Simulation summary

r2SCAN+rVV10 predicts that ScNbOSe3 in P-1 has an average volume per atom of 19.2 A^3/atom.
r2SCAN+rVV10 predicts that MgSbTe in R3m has an average volume per atom of 32.4 A^3/atom.
Experiment gives BN (F-43m) a volume of 5.91 Å³/atom (diffraction). HSE06+D3 predicts that BN in R3m has an average volume per atom of 5.8 A^3/atom.
r2SCAN+rVV10 predicts that SnIrO4 in P21/c has an average volume per atom of 11.3 A^3/atom.
r2SCAN+rVV10 gives YNiTiS5 in Pnnm an average volume per atom of 19.0 A^3/atom.
r2SCAN+rVV10 gives ScHf(CN2)2N in P-1 an average volume per atom of 13.3 A^3/atom.
DFT (r2SCAN) predicts that Al5N4 in P63mc has an average volume per atom of 11.2 A^3/atom.
DFT (r2SCAN) predicts that Mo4Ir5Ge in Pmc21 has an average volume per atom of 15.0 A^3/atom.
HSEsol predicts that Na4Li7Cu3SnTe9 in C2221 has an average volume per atom of 24.3 A^3/atom.
r2SCAN+rVV10 predicts that SnNbF6 in Cmce has an average volume per atom of 13.3 A^3/atom.
DFT (r2SCAN) gives Y3CuO5 in P21/m (spin polarisation off) an average volume per atom of 14.2 A^3/atom.
DFT (r2SCAN) predicts that Ti3MoN5 in P-6m2 has an average volume per atom of 10.5 A^3/atom.
DFT (r2SCAN) gives CsLiFeCrV2O9 in P21/m an average volume per atom of 14.6 A^3/atom.
r2SCAN+rVV10 gives Sc3Se5 in P-1 an average volume per atom of 24.0 A^3/atom.
r2SCAN+U predicts that Cu3NiO4(O2) in C2/c has an average volume per atom of 9.8 A^3/atom.
r2SCAN+U gives FeScRuO5 in Cmc21 an average volume per atom of 12.2 A^3/atom.
Experiment gives LaIrSi (P213) a volume of 21.47 Å³/atom (diffraction). revTPSS predicts that LaIrSi in P213 has an average volume per atom of 21.6 A^3/atom.
r2SCAN+rVV10 gives CuAlSn2P4 in I-42m an average volume per atom of 21.8 A^3/atom.
DFT (r2SCAN) predicts that CaNi4Si in Pmma (spin polarisation off) has an average volume per atom of 13.3 A^3/atom.
Experiment gives Ti5Si3 (P63/mcm) a volume of 15.57 Å³/atom (diffraction). DFT (r2SCAN) gives Ti5Si3 in P63/mcm an average volume per atom of 15.3 A^3/atom.
DFT (r2SCAN) predicts that MgHfIrAl in F-43m has an average volume per atom of 16.2 A^3/atom.
DFT (r2SCAN) gives CoNi2Ge2 in C2/c an average volume per atom of 12.4 A^3/atom.
DFT (r2SCAN) predicts that Ca2PdSnO6 in P21/m has an average volume per atom of 11.8 A^3/atom.
r2SCAN+U gives CoPtGa2O6 in Pbam an average volume per atom of 10.7 A^3/atom.
r2SCAN+D4 predicts that La2PtBiSb in R3m has an average volume per atom of 29.7 A^3/atom.
r2SCAN+rVV10 gives ZnMnCrTe3 in Pm an average volume per atom of 25.4 A^3/atom.
r2SCAN+rVV10 gives LaYSiS5 in P21/c an average volume per atom of 23.8 A^3/atom.
r2SCAN+rVV10 predicts that SnSe7 in P2 has an average volume per atom of 26.2 A^3/atom.
r2SCAN+U predicts that Cr2Ti3SiO10 in C2 has an average volume per atom of 11.8 A^3/atom.
r2SCAN+U predicts that CaLaW2O7 in C2/c has an average volume per atom of 13.1 A^3/atom.
DFT (r2SCAN) gives LuMn4Si2 in P42/mnm an average volume per atom of 15.4 A^3/atom.
DFT (r2SCAN) predicts that Ti5VCrBi in Amm2 has an average volume per atom of 17.5 A^3/atom.